With PBEsol, quasi-harmonic to first order, we obtain for PrAcI6 in P-6 a PBEsol coefficient of linear thermal expansion (CLTE) at 300 K, averaged over the three axes of 20.8 ppm/K and a Grüneisen γ (PBEsol, 300 K) of 1.42. With PBE, we obtain for rhombohedral EuVN<sub>2</sub> in R-3m a maximum magnetic moment on an individual atom of 6.27 μ_B, a magnetization of 1.49 T and a modulus of the electron spin polarization P(E<sub>F</sub>) of 20 %. Calculations on rock salt NaCl with PBE0 yield a calculated E<sub>g</sub> of 7.18 eV. Experimentally, it has a band gap of 8.97 eV. With r2SCAN, we obtain for cubic RhAsTe in P2<sub>1</sub>3 a calculated density of 8.49 g/cm3 and a cohesive energy of 4.08 eV/atom. In experiments on RhAsTe (pyrite-type derivative), the density is 8.66 g/cm³ (298 K, X-ray density). With r2SCAN, we obtain for Mg2GeO4 in Fd-3m a calculated density of 4.39 g/cm3 and a cohesive energy of 5.23 eV/atom. As measured, Mg2GeO4 (Fd-3m) has a density of 4.389 g/cm³ (spinel, single crystal, 298 K). Calculations on hexagonal Nb<sub>2</sub>Fe<sub>3</sub>Ga in P6<sub>3</sub>/mmc with r2SCAN yield a volume of 13.9 Å3/atom. With HSE06, we obtain for monoclinic Rb<sub>2</sub>Ti<sub>6</sub>O<sub>13</sub> in C2/m an E<sub>f</sub> of -3.05 eV/atom. With PBE0, we obtain for matlockite-type BaClF in P4/nmm a calculated E<sub>g</sub> of 7.59 eV. With r2SCAN, we obtain for tetragonal CaBe(CO<sub>3</sub>)<sub>2</sub> in I-42d an E<sub>f</sub> of -2.23 eV/atom. With r2SCAN, we obtain for hexagonal MnPtGe in P6<sub>3</sub>/mmc a maximum magnetic moment on an individual atom of 4.13 μ_B, a magnetization of 1.04 T, a modulus of the electron spin polarization P(E<sub>F</sub>) of 1 % and a magnetic energy difference ΔE = E<sub>other</sub> − E<sub>FM</sub> (lowest-energy other order) of 6 meV per magnetic atom. Experiment gives MnPtGe (P-62c) a saturation moment per atom of 1.1 μB (powder, 1.8 K, SQUID magnetometry). With r²SCAN+U, we obtain for orthorhombic Cd<sub>2</sub>CoO<sub>4</sub> in Imma an E<sub>f</sub> of -1.06 eV/atom. With PBE+U, we obtain for monoclinic Cu<sub>2</sub>Mn<sub>3</sub>O<sub>8</sub> in C2/m an E<sub>f</sub> of -1.42 eV/atom. Calculations on rhombohedral Mn<sub>4</sub>TaS<sub>8</sub> in R3m with HSE06 yield a bandgap calculated with the HSE06 hybrid functional of 0.00 eV. With TASK, we obtain for trigonal Ba<sub>3</sub>SrNb<sub>2</sub>O<sub>9</sub> in P321 a calculated E<sub>g</sub>^dir − E<sub>g</sub> (TASK) of 0.09 eV. With r²SCAN+rVV10, we obtain for monoclinic SrC<sub>2</sub>O<sub>2</sub>N<sub>2</sub> in P2<sub>1</sub>/c a magnetic moment of 0.00 μB per atom. Calculations on cubic Na<sub>2</sub>Te in Fm-3m with PBE yield a K<sub>0</sub> of 19 GPa. With r²SCAN+rVV10, we obtain for TlNiCl3 in Pm-3m a magnetic moment of 0.00 μB per atom. Calculations on trigonal SrMg<sub>2</sub>N<sub>2</sub> in P-3m1 with r²SCAN+rVV10 yield a K<sub>0</sub> of 104 GPa. With r²SCANh, we obtain for KBeNbO₄ (potassium beryllium niobium oxide) in P6₃, No. 173 a calculated minimum direct energy gap of 5.95 eV, a calculated density of 3.15 g/cm3 and an E<sub>hull</sub> (compound itself excluded from the hull) of 102 meV/atom. Calculations on cubic ZnBeCr<sub>4</sub>S<sub>8</sub> in F-43m with r2SCAN yield a maximum spin polarization of the current over all directions of 0.0 %, a largest altermagnetic splitting between spin-up and spin-down bands of 0.00 eV, an average altermagnetic (AM) splitting of opposite-spin bands of 0.000 eV and an energy gain of the most stable altermagnetic configuration over the lowest non-altermagnetic one of -25.9 meV per magnetic atom. Calculations on PbPdF4 in I4/mcm with optB86b-vdW yield an E<sub>f</sub> of -1.87 eV/atom. With HSE06, we obtain for monoclinic Ir<sub>2</sub>TeI<sub>4</sub> in Cm a calculated minimum direct energy gap of 1.87 eV. With r²SCAN+D4, we obtain for monoclinic As<sub>2</sub>Te<sub>11</sub>Cl<sub>4</sub> in C2 a calculated E<sub>g</sub> of 0.89 eV. Calculations on ZnCl2 in R-3m with HSE06 yield a calculated E<sub>g</sub> of 5.82 eV. With a Pourbaix diagram (r²SCAN, with tabulated energies of ions and oxides), we obtain for trigonal CuInSe<sub>2</sub> in P3m1 a maximum percentage of non-O, non-H atoms lost to dissolution or gas evolution at pH 7 from −0.7 to 0.7 V of 50 %, a volume ratio of oxygen-containing solid products to the parent phase at its least stable potential between −0.7 and 0.7 V at pH 7 of 1.0 and a highest energy above the Pourbaix hull at pH 7 for potentials from −0.7 to 0.7 V of 0.59 eV/atom. With r2SCAN, we obtain for orthorhombic BaAl<sub>2</sub>O<sub>4</sub> in Imm2 a calculated density of 4.14 g/cm3, an E<sub>hull</sub> (compound itself excluded from the hull) of -22 meV/atom and a cohesive energy of 6.26 eV/atom. In the lab, BaAl2O4 (P63) shows a density of 3.99 g/cm³. With r²SCAN+rVV10, we obtain for MnFeAsTe in Pmm2 a magnetic moment of 0.00 μB per atom. With r2SCAN, we obtain for tetragonal La<sub>2</sub>SbAs in I4<sub>1</sub>/amd an E<sub>f</sub> of -1.65 eV/atom. With r²SCAN+rVV10, we obtain for Sn2P2S6 in R-3 a calculated density of 3.39 g/cm3, an E<sub>hull</sub> (compound itself excluded from the hull) of 65 meV/atom and a cohesive energy of 3.61 eV/atom. Experiment gives Sn2P2S6 (monoclinic, first modification) a density of 3.54 g/cm³. With PBE, we obtain for cubic NiBeB in F-43m a volume of 8.8 Å3/atom. With r2SCAN, we obtain for cubic TlPtF<sub>3</sub> in Pm-3m a maximum magnetic moment on an individual atom of 1.06 μ_B, a magnetization of 0.00 T and a magnetic energy difference ΔE = E<sub>other</sub> − E<sub>FM</sub> (lowest-energy other order) of -228 meV per magnetic atom. Calculations on monoclinic LiGeTaO<sub>5</sub> in C2/c with r2SCAN yield a calculated density of 5.64 g/cm3, an E<sub>hull</sub> (compound itself excluded from the hull) of 8 meV/atom and a cohesive energy of 5.97 eV/atom.